Cu₂InS₂Se (space group Cc, #9), (0 1 0) face, 5.8 Å film by HSE06 → work function φ 6.08 eV
vanadium platinum sulfide (VPt₃S₈) (space group P-3m1, #164), Fe-on-Pt substitution (site 1 of 2), 1 in 9 by HSE06 (remark: doubtful: it includes the strain energy of another functional's geometry) → ΔE_sub 1.24 eV
potassium thorium oxide (K₄ThO₄) (space group C2/m, #12), (0 1 0) face, 5.6 Å film by HSE06 → surface energy σ 0.68 J/m²
Sc2Pd8Zn2In3Ga (space group Immm) by PBEsol → DOS within ~0.4 eV of EF 0.393 states/eV per atom, mixing enthalpy with respect to Immm ScPd₄ZnGa₂ and Immm ScPd₄ZnIn₂ 5.150 meV per atom
strontium titanium fluoride (SrTiF₆) (space group Fm-3m, #225), Bi-on-Ti substitution, 1 in 4 by r2SCAN → average distance from the dopant site to its 6 nearest neighbors 2.136 angstrom, change in average atomic volume -15.82 %
LiTl (space group Pm-3m) by r2SCAN → cell volume per atom 20.6 Å³/atom [lab value: volume 20.07 Å³/atom (diffraction)]
NaGeP (space group P63mc), (11-20) surface, 9.0 Å film by r2SCAN+rVV10 → E_vac − E_VBM 3.74 eV
hexagonal WSi2 (space group P6222), Bi substituting for Si, 1 in 18 by PBEsol → ΔE_sub 4.94 eV
zirconium tin platinum sulfide (Zr₂SnPtS₈) (space group P-3m1, #164), vanadium-on-Pt substitution, 1 in 4 by rev-vdW-DF2 → calculated gap between the highest occupied and lowest unoccupied levels 0.000 eV
magnesium cadmium mercury telluride (Mg₂CdHgTe₄) (space group P3m1, #156), (11-20) face, 6.9 Å film by HSE06 → nearest-neighbor distance averaged over all atoms 2.757 angstrom, height difference between the highest and lowest nuclei in the film 5.027 angstrom, shortest interatomic distance 2.711 angstrom
intermetallic Ca₂Pd₃Ga (space group R-3m, #166), neutral Ga antisite on the Pd site, 24-atom cell, from the pure elements by PBEsol → formation energy E_f 0.59 eV
lanthanum platinum palladium silicide (LaPt₂PdSi₂) (space group C2/m, #12), Ir-on-Pt substitution, 1 in 8 by r2SCAN → ΔE_sub 0.03 eV
TiPd2Zn3 (space group P4mm), neutral Zn-on-Pd antisite (next to 4 Pd, 4 Ti and 6 Zn), 24-atom cell by PBEsol+DMFT → highest long-lived on-site d-electron moment in the paramagnetic (PM) phase 0.539 μ_B, largest equal-time local magnetic moment of any d shell 1.783 μ_B
W2SeTe3 (space group P-3m1), neutral H interstitial, 48-atom cell, from the pure elements by mBEEF (remark: doubtful: it includes the strain energy of another functional's geometry) → formation energy E_f 1.00 eV
nickel aluminum selenide (Ni₅AlSe₂) (space group I4/mmm, #139), 2D sheet, 3 layers by r2SCAN+rVV10 (remark: doubtful) → energy of cleavage 0.41 J/m²
RbSeS2 (space group P1) by PBEsol → conduction-band effective mass 0.79 m_e
hcp Ru, Fe substitutional, 1 in 36 by MACE-MPA-0 (machine-learned potential) → ΔE_sub 0.30 eV
intermetallic Co₄Ag₅Cu₃ (space group P3m1, #156) by EAM (force field) → Voigt–Reuss–Hill shear modulus 39.48 GPa, VRH-averaged elastic modulus E 107.2 GPa, elastic stiffness c11 182.4 GPa, elastic stiffness c12 109.5 GPa, elastic stiffness c13 85.04 GPa, elastic stiffness c33 202.6 GPa
AlGa₂N₂P (space group P3m1, #156), neutral vacant N site (next to 3 Al and 1 Ga), 24-atom cell by r2SCAN → DOS within ~0.4 eV of EF 0.158 states/eV per atom
Cl₈FeLi₆ Suzuki phase, Br-on-Cl substitution (6-fold site), 6.25% Br by r2SCAN → spin polarisation near the Fermi level -100 %, total magnetization of the cell 8 μ_B, largest on-site spin moment 3.602 μ_B
intermetallic Co₃PtNi₂ (space group I4₁/amd, #141) by r2SCAN (remark: without LO-TO splitting) → highest Γ-point phonon frequency 274 1/cm
C₂NbSi (space group Pmn2₁, #31), neutral vacant Nb site, 32-atom cell, from the pure elements by r2SCAN+rVV10 (remark: doubtful: it includes the strain energy of another functional's geometry) → formation energy E_f 2.67 eV
BaRuRhP2 (space group I-4m2), neutral P vacancy, 25-atom cell by r2SCAN+SOC → DOS within ~0.4 eV of EF 0.338 states/eV per atom
Bi₄O₄Se₃ (space group Amm2, #38) by SevenNet-l3i5 (machine-learned potential) → E_form -0.86 eV atom⁻¹